Calculated properties

vdW-DF2 gives cementite (Fe3C) in Pnma an a-axis lattice constant of 5.125 Å, a lattice parameter b of 6.885 Å and a cell parameter along the c axis of 4.618 Å. As measured, Fe3C (Pnma) has a = 5.084, b = 6.74, c = 4.514 Å (100 K, diffraction, on the paper's own axes). AM05 gives chromic oxide in R-3c an a-axis lattice constant of 4.833 Å and a cell parameter along the c axis of 13.767 Å. When it is measured, a = 4.959, c = 13.593 Å (powder XRD). vdW-DF3-opt2 gives orthorhombic perovskite sodium magnesium trifluoride an a-axis lattice constant of 5.517 Å, a lattice parameter b of 7.671 Å and a cell parameter along the c axis of 5.352 Å. When it is measured, a = 5.482, b = 7.644, c = 5.338 Å (150 K, diffraction, on the paper's own axes). optB86b-vdW predicts that corundum-type Mg4Ta2O9 in P-3c1 has an a-axis lattice constant of 5.178 Å and a cell parameter along the c axis of 14.073 Å. When Mg4Ta2O9 (P-3c1) is measured, a = 5.165, c = 14.046 Å (diffraction). HSE06 predicts that 3C-SiC in F-43m has an a-axis lattice constant of 4.349 Å. In the lab, SiC (F-43m) shows a = 4.348 Å (β (sphalerite), 298 K). r2SCAN+rVV10 predicts that mercurous sulphate in P2/c has an a-axis lattice constant of 6.309 Å, a lattice parameter b of 4.366 Å, a cell parameter along the c axis of 8.332 Å and an interaxial angle β of 92.38 °. As measured, it has a = 6.277, b = 4.429, c = 8.36 Å (single crystal, 295 K, single-crystal X-ray diffraction, on the paper's own axes). PBEsol predicts that Lu5Si3 in P6_3/mcm has an a-axis lattice constant of 8.135 Å and a cell parameter along the c axis of 6.056 Å. When it is measured, a = 8.241 Å (Mn5Si3 type). optB88-vdW predicts that orthorhombic perovskite calcium zirconium trioxide has an a-axis lattice constant of 5.786 Å, a lattice parameter b of 8.030 Å and a cell parameter along the c axis of 5.586 Å. Experiment gives it a = 4.02 Å (perovskite, pseudocubic cell, on the paper's own axes).